DFT results

| Crystal | Symmetry | Theory | Result | measured |
|---|---|---|---|---|
| Li(N2H4)(BH4) | Cc | r2SCAN+rVV10 | cell volume per atom 7.7 Å3/atom | volume = 8.55 Å³/atom (298 K, diffraction) |
| GdHBr2 | P63/mmc | r2SCAN+rVV10 | electron effective mass mn* (density of states) 43 m0; Nc at 300 K 7.2e+21 per cm³; energy distance to the next-lowest conduction band with the same spin orientation 0.00 eV; effective hole mass 1.4 m0; DOS effective mass m*_DOS (holes) 1.7 m0; effective valence band density of states (300 K) 5.8e+19 per cm³ | - |
| SrEuZn2O2S2 | P3m1 | r2SCAN | μ_Eu 6.62 μ_B | - |
| SnTaNbO6 | P-31c | r2SCAN | calculated direct band gap 2.01 eV; calculated fundamental gap including spin–orbit effects 1.67 eV | - |
| HfZrSnC | P-3m1 | HSE06 | calculated bandgap energy 0.00 eV | - |
| ordered MgSe0.5S0.5 | R-3m | r2SCAN | bulk/shear modulus ratio 1.42; vl 6.36 km/s; shear wave velocity 3.83 km/s; Debye velocity 4.24 km/s; characteristic Debye temperature Θ 473 K; theoretical minimum κL 1.1 W/mK | - |
| SrY3Pt8 | P3m1 | r2SCAN | Pt–Pt nearest-neighbor distance 2.69 angstrom; shortest Y–Pt distance 3.15 angstrom; shortest Sr–Pt distance 3.20 angstrom | - |
| Mn4Co11Ga5 | R-3m | r2SCAN | Co–Co nearest-neighbor distance 2.41 angstrom; shortest Co–Ga distance 2.42 angstrom; shortest Mn–Co distance 2.42 angstrom | - |
| TbYO2(O2) | Cm | r2SCAN | cell volume per atom 12.9 Å3/atom | - |
| Mn3RhPt12 | P4/mmm | r2SCAN | Bader partial charge averaged over Mn sites 1.13 e; Bader partial charge averaged over Rh sites 0.31 e; Bader partial charge averaged over Pt sites -0.31 e | - |
| Y8PTe4Se3 | R-3m | r2SCAN+rVV10 | real permittivity ε′ at 633 nm -1.9; imaginary permittivity ε″ at 633 nm 7.5 | - |
| Sr3Pd7Ag2 | R-3m | r2SCAN | plasma energy 3.06 eV; root-mean-square Fermi velocity 4.48 ×10⁵ m/s; ρλ 25.2 ×10⁻¹⁶ Ω m²; ħω_p,min 2.58 eV; maximum plasma frequency 3.27 eV; electrical resistivity times electron mean free path (ρ·λ) for transport along the best axis 22.2 ×10⁻¹⁶ Ω m² | - |